Computed values

1. Al3GaSb2As2 (space group Cmm2), +2.4% biaxial strain in the (001) plane: DFT-PBEsol lattice parameter along the a axis 8.564 Å, b 8.565 Å, lattice parameter c 5.780 Å, crystal density 4.261 g/cm³, average nearest-neighbor distance 2.550 Å, min. Sb–1NN distance 2.634 Å
2. Co3TaAl2 (space group Cm, no. 8): DFT-PBEsol magnetic moment 0.08 μB per atom
3. HfPbSi2O8 (space group Imm2, no. 44): DFT (LDA) direction-averaged hole mass mh (harmonic mean) 1.690 m_e
4. Sn2CaO5 (space group Cmcm, no. 63): SevenNet-l3i5 (machine-learned potential) ΔEf -1.97 eV/atom
5. CuOsZr2 (space group P4/mmm, no. 123), +0.8% uniaxial strain along [110]: DFT-PBEsol (remark: doubtful: the differences between the cells may be largely numerical noise or rounding) DOS within ~0.2 eV of EF 0.804 states/eV per atom, ⟨vF⟩ 3.275 10⁵ m/s
6. rutile germanium(IV) oxide, -1% biaxial strain in the (001) plane: DFT-r2SCAN mean atomic volume 9.2 Å3/atom; vs experiment: unstrained GeO2 (P42/mnm): volume = 9.21 Å³/atom (diffraction)
7. ZnCd3O4 (space group P1, no. 1): MACE-MPA-0 (machine-learned potential) (remark: doubtful: the cells may differ in a second way, such as a distortion that only some of them made, so their differences needn't come from the stated change) mean atomic volume 13.1 Å3/atom
8. NbTaK2O6 (space group R3m, no. 160): DFT-PBE mean atomic volume 13.2 Å3/atom
9. strontium hafnium oxide (space group Pm-3m, no. 221), on the lattice of SrTiO3: DFT-PBEsol calculated band-gap energy 3.83 eV; vs experiment: unstrained SrHfO3 (cubic perovskite, Pm-3m): band gap = 6.1 eV
10. Zn3Mg2O5 (space group Imm2, no. 44), -4.5% uniaxial strain along [100], other dimensions held: DFT-PBEsol effective mass of electrons 0.25 m_e
11. LaMg7 (space group P4/mmm, no. 123), -1% biaxial strain in the (001) plane: PBE+D4 mean atomic volume 25.0 Å3/atom
12. RbCsO (space group F-43m, no. 216), -1.5% biaxial strain in the (001) plane, other dimensions held: DFT-r2SCAN effective mass of electrons 0.36 m_e